We ran rigid-ion Morse (force field) on Zr2GeSiO8 (P-4m2) (+3% biaxial strain in the (100) plane) and found that its volume is 26 Å³ per atom. We ran PBEsol on CdHgSTe (P3m1, trigonal) (+1.6% biaxial strain in the (0001) plane) and found that its volume is 30 Å³ per atom. We ran MACE-MPA-0 (machine-learned potential) on K2Sb2TiS6 (P-3, trigonal) and found that its volume is 27 Å³ per atom. We ran PBEsol on Si5C3 (Cm) (-1.6% biaxial strain in the (001) plane) and found that its volume is 12 Å³ per atom. When HfZr5N6 (C2/m, monoclinic) is calculated with PET-MAD-S 1.6 (machine-learned potential), the volume is 12 Å³ per atom. We ran PBE+D3(BJ) on Cd2SeTe (R3m) (+1% biaxial strain in the (0001) plane) and found that its volume is 32 Å³ per atom. We ran PBEsol on In2GaAlO6 (P-6m2, hexagonal) (-1% biaxial strain in the (11-20) plane) and found that its volume is 11 Å³ per atom. We ran revPBE+D3 on MgZnO2 (R3m, rhombohedral) (-2.4% biaxial strain in the (0001) plane) and found that its volume is 12 Å³ per atom. We ran r²SCAN on zinc-blende indium phosphide (+1.5% uniaxial strain along [110]) and found that its volume is 26 Å³ per atom. As measured, unstrained InP (F-43m) has a volume of 25.03 Å³/atom (diffraction). When HfRh3 (Pm-3m, cubic) is calculated with RPBE, the volume is 16 Å³ per atom. Experiment gives HfRh3 (Pm-3m) a volume of 14.96 Å³/atom (diffraction). We ran PET-MAD-S 1.6+D3(BJ) (machine-learned potential) on beta-gallium selenide (+2.4% biaxial strain in the (0001) plane) and found that its volume is 25 Å³ per atom. In the lab, unstrained GaSe (P63/mmc) shows a volume of 24.24 Å³/atom (diffraction). When Sr2PbZrO6 (Fm-3m, cubic) is calculated with r²SCAN, the volume is 15 Å³ per atom. We ran MACE-MPA-0 (machine-learned potential) on CuMnSb (I-4m2, tetragonal) (+2.25% biaxial strain in the (110) plane) and found that its volume is 19 Å³ per atom. When Ag3Cu3N2 (P-4m2, tetragonal) (+0.75% uniaxial strain along [110]) is calculated with PET-OMat-S (machine-learned potential), the volume is 17 Å³ per atom. We ran PBEsol on LiBS2 (R3m) and found that its volume is 15 Å³ per atom. When HfZr2GeO8 (P-4m2, tetragonal) (at 4 GPa) is calculated with PET-OMAD-S+D3(BJ) (machine-learned potential), the volume is 10 Å³ per atom.